Computed values

Q: What does HSE12s give for orthorhombic Ta<sub>5</sub>Pt (Cmmm) (remark: without LO-TO splitting)?
A: The highest zone-center phonon is 188 cm⁻¹.

Task: estimate the HSE result for Zr2VMo2 (R-3m) (on the lattice of Ti2VMo2).
Answer: density of states within about 0.2 eV of the Fermi level 0.759 states/eV per atom

Q: What does HSE give for B19 NbPt (remark: without LO-TO splitting)?
A: The highest zone-center phonon is 209 cm⁻¹.

Task: estimate the GGA-PBEsol result for BaNi3 (R-3m) (-1% uniaxial strain along [0001]).
Answer: lowest optical phonon at the zone centre (negative if imaginary) 48.80 cm⁻¹

Task: estimate the HSE result for CsK2TlCl4 (P2/m) (+0.8% biaxial strain in the (001) plane).
Answer: volume 35.6 Å³ per atom

Q: What does LDA give for tetragonal RbMgCsF<sub>4</sub> (I4mm)?
A: The mean electronic relative permittivity is 2.308, the long-wavelength refractive index (mean over directions) is 1.519 and the birefringence (extraordinary less ordinary index) is -0.012.

Task: estimate the PET-MAD-S 1.6 (machine-learned potential) result for tetragonal Zr<sub>4</sub>Hf<sub>3</sub>TiGe<sub>4</sub> (I-42m) (on the lattice of Zr4TiNb3Ge4) (remark: without LO-TO splitting).
Answer: highest zone-center phonon 293 cm⁻¹

Q: What does HSEsol give for W2Co3Cu (R-3m) (remark: doubtful: the cells may be in different spin or electronic states, so their differences needn't come from the stated change)?
A: The density of states within about 0.2 eV of the Fermi level is 0.381 states/eV per atom.

Task: estimate the SCAN result for ZrGe (P63/mmc).
Answer: calculated band gap 0.00 eV
As measured, ZrGe (Pnma) has a band gap of 0 eV (metallic, no gap).

Task: estimate the PET-OMat-S (machine-learned potential) result for monoclinic Ga<sub>3</sub>AlN<sub>3</sub>Sb (Cm) (+2.4% biaxial strain in the (001) plane).
Answer: volume 15.3 Å³ per atom

Q: What does r²SCAN+D3(BJ)-ATM give for monoclinic SrZrBi<sub>2</sub>O<sub>8</sub> (C2/m) (remark: doubtful)?
A: The static dielectric constant is 26.6.

Task: estimate the MACE-MPA-0 (machine-learned potential) result for TaAs (I41md) (remark: without LO-TO splitting).
Answer: highest zone-center phonon 257 cm⁻¹
Experiment gives TaAs (I41md) a highest zone-centre phonon of 260.9 cm⁻¹ (non-centrosymmetric body-centred tetragonal, single crystal, 300 K, polarized Raman scattering).

Q: What does LDA give for tetragonal Na<sub>2</sub>SrSbF (P4/mmm)?
A: The bulk modulus is 42 GPa.

Q: What does HSE give for orthorhombic Cs<sub>3</sub>TaS<sub>2</sub>Se<sub>2</sub> (Fmm2) (+2% biaxial strain in the (001) plane)?
A: The volume is 41.3 Å³ per atom.

Q: What does GGA-PBEsol give for rhombohedral In<sub>4</sub>BAs<sub>5</sub> (R3m)?
A: The elastic constant C33 is 129.8 GPa, the elastic constant C44 is 25.19 GPa, the Poisson's ratio (Hill average) is 0.330, the Vickers hardness (empirical estimate) is 3.540 GPa, the longitudinal speed of sound in a polycrystal is 4.078 km/s and the transverse speed of sound in a polycrystal is 2.056 km/s.

Task: estimate the GGA-PBEsol result for magnesiocoulsonite (MgV<sub>2</sub>O<sub>4</sub>) (+2% biaxial strain in the (001) plane) (remark: not the ground state).
Answer: volume 10.4 Å³ per atom
As measured, unstrained MgV2O4 (Fd-3m) has a volume of 10.66 Å³/atom (diffraction).

Task: estimate the GGA-PBEsol result for hexagonal CeCuGe (P6<sub>3</sub>/mmc) (-1.6% biaxial strain in the (0001) plane).
Answer: density of states within about 0.2 eV of the Fermi level 2.346 states/eV per atom, spin polarisation near the Fermi level 71.46 %, largest spin moment on one atom 0.666 μB, energy relative to the unstrained cell 3.371 meV/atom and mean in-plane stress, positive in tension -1.973 GPa
Measurements on unstrained CeCuGe (P63/mmc) find an ordered moment of 1.11 μB (for Ce, 1.5 K, neutron powder diffraction).

Q: What does PET-OMAD-S (machine-learned potential) give for monoclinic Ag<sub>2</sub>ZnSiSSe<sub>3</sub> (Cm) (-2.4% biaxial strain in the (100) plane, other dimensions held) (remark: without LO-TO splitting)?
A: The highest zone-center phonon is 486 cm⁻¹.

Q: What does r²SCAN give for orthorhombic TaCuAl (Imma)?
A: The volume is 14.3 Å³ per atom.

Q: What does MACE-MPA-0 (machine-learned potential) give for orthorhombic Mg<sub>3</sub>RhGa<sub>2</sub> (Immm) (remark: doubtful: it relaxed to a cell whose proportions differ from the given one's by over 8%; without LO-TO splitting)?
A: The highest zone-center phonon is 271 cm⁻¹.

Task: estimate the PBEsol+DMFT result for cubic Nb<sub>3</sub>CrC<sub>4</sub> (Pm-3m) (-2% biaxial strain in the (001) plane).
Answer: largest lasting moment of a d shell in the paramagnet 1.487 μB, largest instantaneous moment of a d shell 2.354 μB and mass enhancement of the quasiparticles 2.444

Q: What does GFN1-xTB (tight binding) give for Al5As4Sb (I-4m2) (remark: without LO-TO splitting)?
A: The highest zone-center phonon is 387 cm⁻¹.

Task: estimate the rev-vdW-DF2 result for trigonal WMoSSe<sub>3</sub> (P3m1).
Answer: calculated band gap 0.78 eV

Q: What does GGA-PBEsol give for RbMgCl3 (Pm-3m) (+1% biaxial strain in the (110) plane)?
A: The calculated band gap is 4.20 eV.

Task: estimate the HISS result for orthorhombic ZrVC (Cmmm) (on the lattice of TiVC).
Answer: calculated band gap 0.00 eV

Q: What does r²SCAN give for La3YS6 (P3m1) (-1% biaxial strain in the (11-20) plane)?
A: The energy relative to the unstrained cell is 1.040 meV/atom and the mean in-plane stress, positive in tension is -0.650 GPa.

Task: estimate the GGA-PBEsol result for Sr2SeS2 (C2/m) (remark: doubtful).
Answer: static dielectric constant 20.9

Q: What does HSE give for Zn3Mg (P63/mmc) (remark: doubtful: it includes the strain energy of another functional's geometry)?
A: The formation energy is -0.03 eV per atom.

Q: What does r²SCAN give for cubic Cu<sub>7</sub>Si (Fm-3m) (remark: without LO-TO splitting)?
A: The highest zone-center phonon is 286 cm⁻¹.

Task: estimate the GGA-PBEsol result for hexagonal RbCsSc<sub>2</sub>Te<sub>4</sub> (P-6m2).
Answer: elastic Debye temperature 197.1 K

Q: What does LC-ωPBE+SOC give for LiHg2AlSe4 (I-4) (+3% biaxial strain in the (110) plane)?
A: The calculated smallest direct gap is 5.889 eV.

Q: What does GGA-PBEsol give for tetragonal Fe<sub>8</sub>Co<sub>2</sub>SnGe (I4/mmm)?
A: The bulk modulus is 200 GPa.